DFT results

* O6 Sn1 Sr2 Ti1 (Fm-3m), +2% biaxial strain in the (001) plane: PBEsol density 5.603 g/cm³, mean distance to the nearest neighbour 2.135 Å, shortest distance from Ti to its first shell of neighbours 1.916 Å, longest distance from Ti to its first shell of neighbours 1.983 Å, strain normal to the (001) plane -1.121 %
* N3 Nb2 Zr1 (P4/mmm): PBEsol density of states within about 0.4 eV of the Fermi level 0.444 states/eV per atom
* Co1 Ge6 Ni2 (I4/mmm), -0.5% biaxial strain in the (001) plane: PBEsol density of states within about 0.2 eV of the Fermi level 0.384 states/eV per atom, energy relative to the unstrained cell 0.374 meV/atom, mean in-plane stress, positive in tension -0.801 GPa
* C6 Nb1 Ta2 Ti2 V1 (Amm2), -4.5% uniaxial strain along [001]: r2SCAN lattice constant a 4.421 Å, lattice constant b 4.432 Å, lattice constant c 12.55 Å, density 9.095 g/cm³, mean distance to the nearest neighbour 2.057 Å, shortest distance from Ta to its first shell of neighbours 2.084 Å
* PtBrCl (Cc), +1% biaxial strain in the (010) plane: rev-vdW-DF2 electron effective mass 0.60 m_e
* Co1 Fe1 Ni1 (Imm2), +3% biaxial strain in the (001) plane, other dimensions held: MACE-MPA-0 (machine-learned potential) energy relative to the unstrained cell 23.13 meV/atom, mean in-plane stress, positive in tension 10.34 GPa
* Al7 As2 P3 Sb2 (R3m): LDA (remark: doubtful: it includes the strain energy of another functional's geometry) formation energy -0.38 eV/atom
* O4 Sn1 Te1 (Cmmm): PBEsol calculated band gap 0.58 eV
* Re1 S4 Sn1, two-dimensional crystal: PBEsol work function 5.48 eV
* O6 Si2 Sn1 (C2), +1% uniaxial strain along [100]: LDA longest distance from Si to its first shell of neighbours 1.634 Å, mean transverse strain -0.339 %
* zirconium(IV) fluoride (Ccce), at 6 GPa: r2SCAN+D3(BJ) volume 11.0 Å³/atom [measured: ZrF4 (P42/m) at ambient pressure: volume 12.04 Å³/atom (293 K, diffraction)]
* Ba2 C1 (R-3m): PBE+D3(BJ) volume 34.5 Å³/atom
* Li1 Ni2 Si1 (P6<sub>3</sub>/mmc): SevenNet-l3i5 (machine-learned potential) formation energy -0.41 eV/atom
* AgCuS2 (P21/c): PBE shortest distance from Ag to its first shell of neighbours 2.457 Å, longest distance from Ag to its first shell of neighbours 2.531 Å
* Mo1 O7 Sr3 Ti1 (I4mm), +1.6% uniaxial strain along [100], other dimensions held: PBEsol mean distance to the nearest neighbour 2.112 Å, shortest distance from Mo to its first shell of neighbours 1.948 Å, longest distance from Mo to its first shell of neighbours 2.061 Å
* ordered MnZr<sub>0.5</sub>Ti<sub>0.5</sub>O<sub>3</sub> (R3): PBEsol (remark: not the ground state) electron effective mass 2.74 m_e
* ordered Si<sub>0.5</sub>Ge<sub>0.5</sub> (R-3m), +1% uniaxial strain along [11-20]: PBE energy relative to the unstrained cell 0.950 meV/atom, uniaxial stress, positive in tension 1.349 GPa
* Al2 C3 Si2 Ta3 (R3m), +0.75% biaxial strain in the (10-10) plane: PBEsol lattice constant c 46.98 Å, density 8.890 g/cm³, mean distance to the nearest neighbour 2.234 Å, shortest distance from C to its first shell of neighbours 2.047 Å, longest distance from C to its first shell of neighbours 2.262 Å, strain normal to the (10-10) plane -0.373 %
* O5 Sb1 Ta1 (Pm): r2SCAN calculated band gap 1.55 eV
* Li2 O4 Pb1 Si1 (P3<sub>1</sub>21): MACE-MPA-0 (machine-learned potential) lowest optical phonon at the zone centre (negative if imaginary) -38.29 cm⁻¹
* N2 Sc1 Y1 (C2/m), +1.6% uniaxial strain along [100], other dimensions held: PW91 energy relative to the unstrained cell 3.662 meV/atom, uniaxial stress, positive in tension 5.498 GPa
* In2 S1 Te2 (R3m): PBE+D3(BJ) density of states within about 0.2 eV of the Fermi level 0.300 states/eV per atom
* ordered Mg<sub>0.5</sub>Cd<sub>0.5</sub>Si<sub>0.5</sub>Ge<sub>0.5</sub>O<sub>3</sub> (R3), +2.25% biaxial strain in the (0001) plane: PBE lattice constant a 5.113 Å, lattice constant c 14.20 Å, density 5.167 g/cm³, mean distance to the nearest neighbour 1.917 Å, shortest distance from Ge to its first shell of neighbours 1.949 Å, longest distance from Ge to its first shell of neighbours 1.975 Å
* Ni2 Pr1 Sb2 (I4/mmm): PET-OMat-S (machine-learned potential) (remark: not the ground state) volume 20.5 Å³/atom